Hf4Nb2Al3C3 (C2/c, #15), C_Al^0 (site 1 of 2), periodic cell with 24 atoms by HSE06 hybrid DFT => density of states within about 0.4 eV of the Fermi level 0.280 states/eV per atom
ZrTi6Sn2Si2 (R3m) by PET-OMAD-S (machine-learned potential) => bulk modulus 121 GPa
In5Ga2PSb6 (R3m) by SevenNet-l3i5+D3(BJ) (machine-learned potential) => bulk modulus 39 GPa
Zr5C4N (Immm), (010) surface, 7.0 Å film by GGA-PBEsol => surface energy 1.79 J/m²
MnAu2Zn, (110)-oriented slab, thickness ≈ 9 Å, Pt substituted for the outermost Au by r2SCAN meta-GGA => density of states within about 0.2 eV of the Fermi level 0.401 states/eV per atom, spin polarisation near the Fermi level -7.68 %, largest spin moment on one atom 4.447 μB
α-CaF2, Nb_Ca, 1 of 8 replaced by DFT-LDA => net spin moment of the cell 1.004 μB, largest spin moment on one atom 0.677 μB
Y2Pt4CuGe3 (P-4m2), neutral Pt vacancy (site 2 of 3), 30-atom cell, from the pure elements by HSE06 hybrid DFT (remark: doubtful: it includes the strain energy of another functional's geometry) => formation energy 1.38 eV
AgCd2GaSe4(100) (I-42m, #121), 9.0 Å thick layer by HSE06 hybrid DFT => calculated smallest direct gap 2.020 eV [expt.: bulk AgCd2GaSe4 (Pmn21): band gap 1.7 eV (293 K, optical absorption edge)]
Ba4SrCaN2Bi2 (Cmmm, #65) by r2SCAN meta-GGA => energy of mixing from Ba2SrNBi and Ba2CaNBi in the P4/mmm structure -2.922 meV/atom
Pb3SeTe2 (Pmmn) by HSE06 hybrid DFT => calculated band gap 1.01 eV
ScIn2AlO6 (R3) by r2SCAN meta-GGA => calculated widest gap near the Fermi level 3.497 eV, calculated gap between filled and empty levels 3.497 eV
In3Cu2Co2Sb3 (P3m1), Ga substituting for Co (next to 1 Cu, 1 In and 6 Sb), 1 in 6 by BLYP => density of states within about 0.4 eV of the Fermi level 0.513 states/eV per atom
BaBi2Al2O7 (R32, #155) by vdW-DF2 => calculated widest gap near the Fermi level 2.980 eV, calculated gap between filled and empty levels 2.980 eV
Ba6Ni5O15 (R32, #155), Fe_Ni (site 3 of 3), 1 of 5 replaced by BLYP => net spin moment of the cell 4 μB, largest spin moment on one atom 1.649 μB
SrCuO4(001) (P-1, #2), 12.2 Å thick layer by r2SCAN meta-GGA => mean distance to the nearest neighbour 1.734 Å, distance between the film's outermost nuclei 10.97 Å, shortest distance between two atoms 1.298 Å
Ca4Al3GaO10 (Cm) by GGA-PBEsol => energy of mixing from Ca2Ga2O5 and Ca2Al2O5 in the Ima2 structure -5.317 meV/atom
La3NiInS7 (P63), Cl substituting for S (site 1 of 3), 1 in 14 by r²SCAN+rVV10 (remark: not the ground state; doubtful: the run may have ended in a false, metastable or unconverged electronic or spin state) => substitution energy 0.22 eV
ordered InP0.25Sb0.75(11-20) (R3m, #160), 4.5 Å thick layer by GGA-PBEsol => surface energy 0.37 J/m²
Nb3Ir4Zn (P4/mmm, #123), Ni_Ir (next to 4 Ir and 8 Nb), 1 of 16 replaced by r2SCAN meta-GGA => substitution energy 0.93 eV
Cu3Au-type MnNi3, Sc_Ni, 1 of 24 replaced by r2SCAN meta-GGA => substitution energy 0.06 eV
VMo2CrN4 (P3m1), (11-20) surface, 6.9 Å film by r2SCAN meta-GGA => surface energy 2.81 J/m²
wolframite-type FeVO4(001) (P2/c, #13), 7.1 Å thick layer by GGA-PBEsol (remark: not the ground state) => largest spin moment on one atom 3.661 μB
V10Co (C2/m, #12) by DFT-LDA => density of states within about 0.4 eV of the Fermi level 1.292 states/eV per atom
Ti4CuZn(110) (P4/mmm, #123), 8.2 Å thick layer by optPBE-vdW (remark: doubtful: it includes the strain energy of another functional's geometry) => surface energy 2.00 J/m²